Calculated properties

crystal & space group & case & method & remark & result & expt. \\
\hline
NiCoO2 & R-3m & - & r2SCAN+U & - & largest site-resolved magnetic moment 2.59 Bohr magnetons; J_s 0.31 T; energy of the lowest non-ferromagnetic order relative to the ferromagnetic state -86 meV per magnetic atom & - \\
Ca7CuAl17Se32 & P1 & neutral Al vacancy & r2SCAN meta-GGA & unsure & ΔM_tot per vacancy 0.00 Bohr magnetons & - \\
RbY7Te20 & C2221 & - & r2SCAN+rVV10 & - & net magnetic moment μ 0.00 Bohr magnetons per atom & - \\
MgSi30As34 & No. 12 & - & r2SCAN+rVV10 & - & net magnetic moment μ 0.00 Bohr magnetons per atom & - \\
MgAlV4O8 & F-43m & - & r2SCAN meta-GGA & - & V/N 10.2 Å³ per atom & - \\
BaTmCuS3 & No. 63 & - & r2SCAN meta-GGA & - & ΔE_f -2.00 eV atom⁻¹ & - \\
Os2HfSn & Fm-3m & (311) surface & r2SCAN+rVV10 & - & surface energy γ 2.88 J/m^2 & - \\
MgS & No. 194 & - & r2SCAN meta-GGA & - & crystallographic density D_x 2.60 g/cm³; energy above the convex hull of competing phases 129 meV/atom; energy of cohesion 3.88 eV atom⁻¹ & MgS (Fm-3m): density = 2.68 g/cm³ (pycnometry), cohesive energy = 739 kJ/mol (heats of formation) \\
RbHf3TiN5 & No. 11 & - & r2SCAN meta-GGA & - & elongation ratio of the Wulff shape 1.17; E_form (5 nm NP) -1.562 eV atom⁻¹ & - \\
K2MgS2 & No. 72 & - & r2SCAN+rVV10 & - & crystallographic density D_x 2.04 g/cm³; energy of cohesion 3.49 eV atom⁻¹ & - \\
LaBN2 & No. 2 & neutral B vacancy (VB) & r2SCAN meta-GGA & - & ΔM_tot per vacancy 1 Bohr magnetons & - \\
N-Nb2O5 & C2/m & - & HSE06 hybrid DFT & - & calculated energy band gap 3.04 eV & Nb2O5 (phase not stated): band gap = 3.4 eV (approximate) \\
Li2TbYTe4 & No. 8 & (010) surface plane & r2SCAN+rVV10 & - & surface energy γ 0.77 J/m^2 & - \\
Rb3IrO5 & No. 63 & - & r2SCAN meta-GGA & - & V/N 18.9 Å³ per atom & - \\
LaAcO2(O2) & No. 12 & - & r2SCAN+rVV10 & - & net magnetic moment μ 0.00 Bohr magnetons per atom & - \\
Hf2Ag2N & R-3m & - & r2SCAN meta-GGA & - & crystallographic density D_x 11.79 g/cm³; energy above the convex hull of competing phases 112 meV/atom; energy of cohesion 5.36 eV atom⁻¹; density of states at the Fermi level 0.74 per eV per atom & - \\
PdAl2 & Fm-3m & (111) surface & r2SCAN meta-GGA & - & surface energy γ 1.25 J/m^2 & - \\
CsLi2Ti30Mo6N39 & No. 147 & - & r2SCAN meta-GGA & - & ΔE_f -1.61 eV atom⁻¹ & - \\
c-Zr3N4 & I-43d & - & HSE06 hybrid DFT & - & V/N 10.9 Å³ per atom & volume = 10.94 Å³/atom (diffraction) \\
AlSbO4 & I41md & interstitial F & the study of a defect (r2SCAN, against HSE06's band edges) & - & defect formation energy E_f (E_F at midgap, most favorable chemical potentials) 4.30 eV; F_i formation energy (E_F at midgap, elemental F reference) 1.53 eV & - \\
Sr7PbS8 & No. 123 & - & r2SCAN+rVV10 & - & net magnetic moment μ 0.00 Bohr magnetons per atom & - \\
monazite-type YPO4 & - & - & r2SCAN meta-GGA & - & crystallographic density D_x 4.49 g/cm³; energy above the convex hull of competing phases 37 meV/atom; energy of cohesion 6.39 eV atom⁻¹ & YPO4 (xenotime (zircon type), I41/amd): density = 4.307 g/cm³ (299 K, X-ray diffraction) \\
Ti16N17 & P-6m2 & - & r2SCAN+rVV10 & - & crystallographic density D_x 5.34 g/cm³; energy above the convex hull of competing phases 72 meV/atom; energy of cohesion 6.77 eV atom⁻¹; density of states at the Fermi level 0.37 per eV per atom & - \\
ordered Ba0.5Sr0.5Ge0.5Si1.5 & No. 62 & - & r2SCAN meta-GGA & - & compression modulus 37 GPa & - \\